DFT results

At the r²SCAN level, Nb₄N₃H₂ (No. 164) shows an atomic volume of 9.7 A^3/atom.

Experiment gives SrCaPb (Pnma) a volume of 35.84 Å³/atom (diffraction). According to HSE06, SrCaPb (Pnma) has an atomic volume of 36.0 A^3/atom.

At the r²SCAN+U level, Na₅Fe₂Au₃O₁₀ (No. 12) shows an atomic volume of 13.2 A^3/atom.

At the PBE level, SnF₃ (No. 221) shows an atomic volume of 20.2 A^3/atom.

At the r²SCAN+rVV10 level, CoMn₃Te₄ (No. 111) shows an atomic volume of 28.1 A^3/atom.

At the r²SCAN level, Am₂Mo₃Si₄ (No. 14) shows an atomic volume of 17.0 A^3/atom.

At the r²SCAN level, TlAg2SiTe4 (I-42m) shows an atomic volume of 30.8 A^3/atom.

According to r²SCAN, Hg₄Cd (No. 198) has an atomic volume of 26.0 A^3/atom.

According to r²SCAN, HgNiF₆ (No. 166) has an atomic volume of 11.5 A^3/atom.

According to r²SCAN+U, CsFe₂AsO₃(AsO₄) (No. 1) has an atomic volume of 15.7 A^3/atom.

As measured, B2O3 (P3121) has a volume of 9.05 Å³/atom (diffraction). At the r²SCAN level, α-boron trioxide shows an atomic volume of 9.1 A^3/atom.

At the r²SCAN+U level, Ca3Co2O6 (C2/c) shows an atomic volume of 11.2 A^3/atom.

At the HSE06 level, CuAuI₄ (No. 13) shows an atomic volume of 38.4 A^3/atom.

At the r²SCAN+U level, Cs2LiVF6 (P-3m1) shows an atomic volume of 17.2 A^3/atom.

At the r²SCAN+rVV10 level, NaGaTe₂ (No. 140) shows an atomic volume of 28.3 A^3/atom.

At the r²SCAN+U+rVV10 level, MnNbBr₆ (No. 146) shows an atomic volume of 29.1 A^3/atom.

According to PBE, Bi₂Br₃F₃ (No. 12) has an atomic volume of 25.8 A^3/atom.

According to r²SCAN+rVV10, lithium chloride monoammoniate (No. 4) has an atomic volume of 11.4 A^3/atom.

At the r²SCAN level, CaHfF6 (P-31c) shows an atomic volume of 16.9 A^3/atom.

According to PBE, Zr₂Ta₃OsSi₂ (No. 123) has an atomic volume of 18.0 A^3/atom.

According to r²SCAN+rVV10, Si₂O₃Br₂ (No. 80) has an atomic volume of 20.1 A^3/atom.

At the r²SCAN level, Mn2NiSi6 (Pmmm) shows an atomic volume of 12.7 A^3/atom.

At the r²SCAN+U level, BaFeTeO6 (C2/c) shows an atomic volume of 14.9 A^3/atom.

According to r²SCAN, KLuF4 (Cmcm) has an atomic volume of 18.4 A^3/atom.